Simulation summary

Formula & Symmetry & Theory & Static dielectric constant & measured \\
\hline
GdBiO$_4$ & P2$_1$/c & r²SCAN and HSE06 & 18 & - \\
tavorite-type V(PO$_4$)F & - & r²SCAN+U and HSE06 & 16 & - \\
K2Se2O7 & C2/c & r²SCAN & 6 & - \\
BaSrMgWO$_6$ & F-43m & r²SCAN & 25 & - \\
MgAgP & F-43m & r²SCAN & 20 & - \\
θ-Al2O3 & C2/m & r²SCAN & 8 & Al2O3 (phase not stated): static permittivity 10 (ceramic, 298 K) \\
BaLa2Sc2O7 & P42/mnm & r²SCAN & 25 & - \\
Ba$_2$CuZnO$_4$ & P4/mmm & r²SCAN and HSE06 & 11 & - \\
brucite Mg(OH)$_2$ & P-3m1 & r²SCAN and r²SCAN+rVV10 & 7 & static permittivity 7 (powder) \\
wurtzstannite Cu$_2$CdGeS$_4$ & - & r²SCAN & 10 & - \\
Ba$_2$PtF$_6$ & Cmce & r²SCAN & 7 & - \\
Ca3AlSb3 & Pnma & r²SCAN and r²SCAN+rVV10 & 17 & - \\
Mg(H$_2$PO$_4$)$_2$·2H$_2$O & P2$_1$/c & r²SCAN and r²SCAN+rVV10 & 5 & - \\
RbSmS$_2$ & R-3m & r²SCAN and r²SCAN+rVV10 & 12 & - \\
Bi$_2$Se$_3$ & C2/m & r²SCAN and r²SCAN+rVV10 & 45 & Bi2Se3 (rhombohedral layered (tetradymite type), R-3m): static permittivity 100 (single crystal, in the basal plane, 300 K, far-infrared reflectivity) \\
V$_2$WO$_6$ & P4$_2$/mnm & PBEsol+U & 51 & - \\
Na$_5$OsO$_6$ & C2/m & PBEsol+U & 18 & - \\
Sr$_3$Ga$_2$O$_6$ & I4/mmm & r²SCAN & 15 & - \\
ordered MgSe$_{0.75}$S$_{0.25}$ & Pmn2$_1$ & r²SCAN and r²SCAN+rVV10 & 7 & - \\
GaVO$_4$ & Cmcm & r²SCAN & 10 & - \\
ZnFeSnO4 & Imma & r²SCAN+U and HSE06 & 10 & - \\
Cu2SiS3 & Imm2 & r²SCAN & 11 & - \\
Rb$_4$CaBr$_6$ & R-3c & r²SCAN and r²SCAN+rVV10 & 5 & - \\
NaLuCl$_4$ & Pbcn & r²SCAN and r²SCAN+rVV10 & 6 & - \\